Calculated properties

CdP2 (space group Pna21) was studied in AM05, where its V/N equals 23.0 A^3/atom. In experiments on it, the volume is 23.07 Å³/atom (diffraction).

Within PBE, HfNiSi (space group F-43m) (at 8 GPa) (remark: doubtful) is found to have an ε$_s$ of 23.6.

Within PBE, ordered AlP$_{0.6}$As$_{0.4}$ (space group R3m, No. 160) is found to have a V/N of 21.9 A^3/atom.

CdZnSSe (space group P3m1, No. 156) was studied in PBEsol, where its a equals 4.015 Å, its c lattice constant equals 6.729 Å, its density ρ equals 5.105 g cm⁻³, its average nearest-neighbour interatomic distance equals 2.441 Å, its shortest bond length from Cd to its first coordination sphere equals 2.511 Å and its longest Cd bond length in the first coordination shell equals 2.578 Å.

Within PBEsol, BaSn$_3$O$_4$ (space group Cm, No. 8) (at 2 GPa) is found to have a conduction-band effective mass of 0.39 m_e.

CeAlSn (space group I4$_1$md, No. 109) (-2.4% biaxial strain in the (001) plane) was studied in PBEsol, where its strain perpendicular to the (001) plane equals 2.048 %.

Within HSE06@PBE, Mg$_4$SnSiO$_8$ (space group P3m1, No. 156) is found to have a theoretical bandgap energy of 4.74 eV.

VSnS$_4$ (space group P2/m, No. 10) (-0.75% biaxial strain in the (100) plane) was studied in PBE+D3(BJ) (remark: not the ground state), where its longest V bond length in the first coordination shell equals 2.387 Å and its strain perpendicular to the (100) plane equals 0.747 %.

Within PBE+U, GdOs$_2$C$_2$ (space group Fddd, No. 70) is found to have a net spin moment of 1.46 μB/atom.

alpha-quartz SiO$_2$ (space group P3$_2$21, No. 154) was studied in r2SCAN, where its second-order elastic constant C$_{33}$ equals 106.2 GPa, its second-order elastic constant C$_{44}$ equals 59.17 GPa, its Poisson's ratio ν$_H$ in the Hill approximation equals 0.081, its longitudinal acoustic velocity (polycrystalline average) equals 6.039 km/s, its polycrystalline transverse sound velocity equals 4.077 km/s and its Debye temperature from elastic constants equals 569.0 K. Measurements on SiO2 (P3221) find a C33 of 107 GPa (quartz, single crystal, adiabatic), a C44 of 57.3 GPa (α-quartz, single crystal), a Poisson's ratio of 0.08 (quartz), a longitudinal speed of sound of 6.05 km/s (quartz, isotropic average), a transverse speed of sound of 3.94 km/s (α-quartz) and a Debye temperature of 567 K (from elastic constants, from Voigt-Reuss-Hill speeds of measured elastic constants).

Within r2SCAN, MoGeSi (space group I4mm, No. 107) is found to have a lowest zone-center optical phonon frequency (negative if imaginary) of 199.5 cm^-1.

Cd2SeTe (space group P3m1) (+3% biaxial strain in the (0001) plane) was studied in bond-order (force field) (remark: without LO-TO splitting), where its highest optical phonon frequency at Γ equals 206 cm^-1.